crystal	symmetry	system	method	remark	result	lab value
rutile HfO2	-	(001) facet, 6.4 Å film	HSE03	-	ionization potential (IP) 7.43 eV	-
Fe3AlH	Pm-3m	-	WC	-	DOS near E_F (about ±0.4 eV) 0.761 states/eV per atom; DOS spin polarization near E_F -62.88 %; maximum spin magnetic moment on a single atom 2.091 Bohr magnetons	-
Hf4N3	I4/mmm	-	GGA-PBEsol	-	DOS near E_F (about ±0.4 eV) 0.435 states/eV per atom	-
MgSc2Al	Fm-3m	(110) facet, 9.7 Å film	GGA-PBEsol	-	DOS near E_F (about ±0.2 eV) 0.970 states/eV per atom	-
TiPdGe	P-62m	(10-10) facet, 7.6 Å film	GGA-PBEsol	-	work function φ 4.35 eV	-
MoPBr	P63mc	sheet, 3 layers	HSE03	doubtful: the step to a band edge, which was taken from another method's bands, may not hold here	work function φ 6.16 eV	-
TiPtSi2	Pmn21	(100) facet, 7.1 Å film	LDA	-	work function φ 4.07 eV	-
MgO	-	-	PBE+D3(BJ)	-	cell volume per atom 9.3 Å³/atom	volume 9.34 Å³/atom (296 K, diffraction)
Cd2MgZnCl8	-	sheet	HSE	-	computed band gap 5.57 eV	-
WMoSe2Te2	Pmn21	-	PBE+D3(BJ)	-	formation energy -0.33 eV atom⁻¹	-
HfZrTiN3	P3m1	Hf-site vanadium, 1 in 4	r²SCAN	doubtful: it includes the strain energy of another functional's geometry	ΔE_sub 1.22 eV	-
In3P2As	P3m1	Si_P (site 2 of 2), 1 in 8	GGA-PBEsol	doubtful	net magnetic moment of the simulation cell (spin only) 0.136 Bohr magnetons; maximum spin magnetic moment on a single atom 0.016 Bohr magnetons	-
AuIn2Sn2	Fmm2	(010) facet, 4.9 Å film	PET-OMAD-S (machine-learned potential)	doubtful	E_surf 0.46 J/m^2	-
SnSSe	C2/m	sheet, 2 layers	LDA	-	electron affinity χ 5.42 eV	-
In2TeSe	Cm	2D slab, 2 layers	optB88-vdW	doubtful	ionization potential (IP) 5.31 eV	-
ScAlN2	R-3m	(11-20) facet, 9.1 Å film	BLYP	-	electron affinity χ 2.37 eV	-
body-centered cubic K	-	(111) facet, 21.2 Å film	GGA-PBE	-	average nearest-neighbor distance 4.475 Å; film thickness t from the outermost nuclear positions 19.35 Å; minimum distance between any two atoms 4.438 Å	-
PtTe2	-	(10-10)-oriented slab, about 14 Å thick, with S for the outermost Te	GGA-PBEsol	-	average nearest-neighbor distance 2.583 Å; out-of-plane distance between the outermost atoms 11.73 Å; minimum distance d_min from a substitution site to any atom in the rest of the slab 2.434 Å	-
Ag6InSn	Pmm2	neutral V_Ag (site 4 of 4), 32-atom cell, from the pure elements	SevenNet-0 (machine-learned potential)	-	formation energy E_f 0.41 eV	-
Mg2HfGeO6	Cm	-	GGA-PBE	-	conduction-band effective mass 0.38 m_e	-
NaSi2	P4132	(001) facet, 6.4 Å film	HSE	-	electron affinity χ 3.78 eV	-
Fe2ZrSi2	I4/mmm	-	GGA-PBEsol	-	formation energy -0.73 eV atom⁻¹	-
AlAs	-	-	GGA-PBE	-	longitudinal sound velocity v_l (polycrystalline) 5.789 km/s; transverse sound velocity v_t of the polycrystalline aggregate 3.328 km/s; Debye temperature Θ_D from the average sound velocity 383.9 K	longitudinal speed of sound 5.7 km/s (approximate, derived from GaAs/AlAs superlattice line frequencies with elastic model, along growth axis, Raman folded acoustic phonons), Debye temperature 416 K (single crystal)
Hf2CSn MAX phase	-	-	RPBE	-	DOS near E_F (about ±0.4 eV) 0.350 states/eV per atom	-
TiNbB2	Amm2	(010) facet, 4.9 Å film	r²SCAN	-	E_surf 3.75 J/m^2	-
GaAl4As3Sb2	Cm	Si_Al (next to 3 As and 1 Sb), 1 in 12	PBE+D3(BJ)	doubtful: it includes the strain energy of another functional's geometry	ΔE_sub 1.66 eV	-
CaZrSi2	Amm2	(010) facet, 4.1 Å film	GGA-PBE	-	E_surf 1.44 J/m^2	-
Au5Sb	R32	Pb substituting for Sb, 1 in 4	GGA-PBEsol	doubtful	DOS near E_F (about ±0.4 eV) 0.291 states/eV per atom	-
W2SSe3	C2/m	sheet, 2 layers	PBE+D3(BJ)	doubtful	conduction-band effective mass 0.74 m_e	-
Ta2CSe	P-6m2	-	SevenNet-0 (machine-learned potential)	-	G_VRH 78.32 GPa; E_Hill 212.6 GPa; single-crystal elastic constant C11 352.2 GPa; single-crystal elastic constant C12 201.4 GPa; single-crystal elastic constant C13 159.1 GPa; single-crystal elastic constant C33 502.9 GPa	-
InS	P63/mmc	-	HSE	-	computed lowest direct bandgap 1.693 eV	InS (β, orthorhombic): smallest direct gap 2.58 eV
Si3N4	-	(0001)-oriented slab, about 7 Å thick, with P for the outermost N	LDA	-	ionization potential (IP) 6.11 eV	-